Computed values

r2SCAN+rVV10 run on hexagonal GaTe in P63/mmc, No. 194, temperature: 300, grain: 50 finished: lattice thermal conductivity along [001] at room temperature obtained by solving the BTE with r2SCAN force constants = 1.77 W m⁻¹ K⁻¹, lattice thermal conductivity relative to bulk for a grain size of 50 nm at room temperature (dispersion-corrected r2SCAN) = 34 % [measured: GaTe (C2/m): thermal conductivity 8 W/(m K) (single crystal, 300 K, laser flash)]